Within DFT-r2SCAN, trigonal Co7Ni2 [P-31m] is found to have a largest site-resolved magnetic moment of 2.04 μB, a μ_0M_s of 1.73 T, an absolute DOS spin polarization at EF of 71 % and an energy by which FM order is favored over the best competing order of 103 meV per magnetic atom.
Within DFT-r2SCAN, tetragonal Ni8RuPt7 [P4/mmm] is found to have a largest site-resolved magnetic moment of 1.68 μB, a μ_0M_s of 0.64 T, an absolute DOS spin polarization at EF of 60 % and an energy by which FM order is favored over the best competing order of 28 meV per magnetic atom.
Within DFT-r2SCAN, ReAl2 [I4/mmm] is found to have a largest site-resolved magnetic moment of 0.49 μB, a μ_0M_s of 0.23 T and an absolute DOS spin polarization at EF of 54 %.
triclinic CuSi5(P2O7)6 [P-1] was studied in DFT-r2SCAN (remark: the magnetic order is undecided), where its largest site-resolved magnetic moment equals 0.67 μB and its μ_0M_s equals 0.02 T.
In experiments on LaFeO3 (Pnma), the ordered moment is 3.9 μB (orthorhombic perovskite, for Fe) and the saturation magnetisation is 0.00829 T (orthoferrite (perovskite), 298 K, weak net moment of canted antiferromagnet). Within DFT-r2SCAN, lanthanum iron oxide perovskite [Pnma] is found to have a largest site-resolved magnetic moment of 3.80 μB, a μ_0M_s of 0.00 T and an energy by which FM order is favored over the best competing order of -311 meV per magnetic atom.
Experiment gives AgNiO2 (2H delafossite, charge-ordered tripled cell, P6322) an ordered moment of 1.552 μB (for Ni, 4 K, neutron powder diffraction). 3R-silver nickel oxide was studied in DFT-r2SCAN (remark: the magnetic order is undecided), where its largest site-resolved magnetic moment equals 0.98 μB, its μ_0M_s equals 0.26 T, its absolute DOS spin polarization at EF equals 100 % and its energy by which FM order is favored over the best competing order equals 1 meV per magnetic atom.
Co2GaAl [Fm-3m] was studied in DFT-r2SCAN, where its largest site-resolved magnetic moment equals 0.69 μB, its μ_0M_s equals 0.00 T, its absolute DOS spin polarization at EF equals 0.00 % and its energy by which FM order is favored over the best competing order equals -33 meV per magnetic atom.
cubic Mg15MnSe16 [Im-3m] was studied in DFT-r2SCAN (remark: the magnetic order is undecided), where its largest site-resolved magnetic moment equals 4.46 μB, its μ_0M_s equals 0.09 T and its energy by which FM order is favored over the best competing order equals 0.0 meV per magnetic atom.
Experiment gives Hf3TaFe8 (P63/mmc) an ordered moment of 1.02 μB (for Fe, 2 K, neutron powder diffraction). trigonal Hf3TaFe8 [P3m1] was studied in DFT-r2SCAN, where its largest site-resolved magnetic moment equals 2.56 μB, its μ_0M_s equals 1.04 T, its absolute DOS spin polarization at EF equals 17 % and its energy by which FM order is favored over the best competing order equals 45 meV per magnetic atom.
triclinic Cs4Co2VReN7 [P-1] was studied in DFT-r2SCAN, where its largest site-resolved magnetic moment equals 2.16 μB, its μ_0M_s equals 0.00 T and its energy by which FM order is favored over the best competing order equals -137 meV per magnetic atom.
orthorhombic Co16Al14SiB [Amm2] was studied in DFT-r2SCAN, where its largest site-resolved magnetic moment equals 0.66 μB, its μ_0M_s equals 0.00 T and its absolute DOS spin polarization at EF equals 1 %.
cubic Co8Zn3Ge5 [Pm-3m] was studied in DFT-r2SCAN, where its largest site-resolved magnetic moment equals 0.75 μB, its μ_0M_s equals 0.32 T, its absolute DOS spin polarization at EF equals 22 % and its energy by which FM order is favored over the best competing order equals 5 meV per magnetic atom.
monoclinic ScZr5ZnSb [C2] was studied in r²SCAN+rVV10 (remark: the magnetic order is undecided), where its largest site-resolved magnetic moment equals 0.24 μB, its μ_0M_s equals 0.08 T, its absolute DOS spin polarization at EF equals 16 % and its energy by which FM order is favored over the best competing order equals 1 meV per magnetic atom.
rhombohedral Ti3O2 [R-3m] was studied in DFT-r2SCAN, where its largest site-resolved magnetic moment equals 0.79 μB, its μ_0M_s equals 0.00 T, its absolute DOS spin polarization at EF equals 0.00 % and its energy by which FM order is favored over the best competing order equals -49.4 meV per magnetic atom.
Within DFT-r2SCAN, Ta6V13WS38 [P-3] is found to have a largest site-resolved magnetic moment of 1.81 μB, a μ_0M_s of 0.16 T, an absolute DOS spin polarization at EF of 39 % and an energy by which FM order is favored over the best competing order of -6 meV per magnetic atom.
Within PBE0, triclinic Ba23Sr6CuO30 [P1] (remark: the magnetic order is undecided) is found to have a largest site-resolved magnetic moment of 0.66 μB and a μ_0M_s of 0.01 T.
BaCr10O15 [Cmce] was studied in r²SCAN+U, where its largest site-resolved magnetic moment equals 2.77 μB, its μ_0M_s equals 0.00 T and its energy by which FM order is favored over the best competing order equals -68 meV per magnetic atom.
Within DFT-r2SCAN, Zr11N12 [R-3m] is found to have a largest site-resolved magnetic moment of 0.13 μB, a μ_0M_s of 0.05 T and an absolute DOS spin polarization at EF of 30 %.
In experiments on NiSb2O6 (P42/mnm), the ordered moment is 1.6 μB (for Ni, 1.5 K, neutron powder diffraction). Within r²SCAN+U, rosiaite-type nickel(II) antimonate is found to have a largest site-resolved magnetic moment of 1.76 μB, a μ_0M_s of 0.00 T and an energy by which FM order is favored over the best competing order of -5 meV per magnetic atom.
Within DFT-r2SCAN, ZnCo2N2 [C2/m] is found to have a largest site-resolved magnetic moment of 1.89 μB, a μ_0M_s of 0.00 T, an absolute DOS spin polarization at EF of 0.00 % and an energy by which FM order is favored over the best competing order of -98 meV per magnetic atom.
hexagonal Co5Ni2Sn6Sb [P6/mmm] was studied in DFT-r2SCAN (remark: the magnetic order is undecided), where its largest site-resolved magnetic moment equals 1.09 μB, its μ_0M_s equals 0.00 T, its absolute DOS spin polarization at EF equals 2 % and its energy by which FM order is favored over the best competing order equals -28 meV per magnetic atom.
tetragonal Ti6NiCd2 [I4/mmm] was studied in DFT-r2SCAN (remark: the magnetic order is undecided), where its largest site-resolved magnetic moment equals 0.22 μB, its μ_0M_s equals 0.00 T, its absolute DOS spin polarization at EF equals 0.00 % and its energy by which FM order is favored over the best competing order equals -1.6 meV per magnetic atom.
tetragonal KBaMnUO6 [P4/nmm] was studied in DFT-r2SCAN, where its largest site-resolved magnetic moment equals 3.22 μB, its μ_0M_s equals 0.00 T and its energy by which FM order is favored over the best competing order equals -9 meV per magnetic atom.
Within DFT-r2SCAN, hexagonal CaNi5Pt42 [P-6m2] is found to have a largest site-resolved magnetic moment of 1.30 μB, a μ_0M_s of 0.24 T, an absolute DOS spin polarization at EF of 19 % and an energy by which FM order is favored over the best competing order of 15 meV per magnetic atom.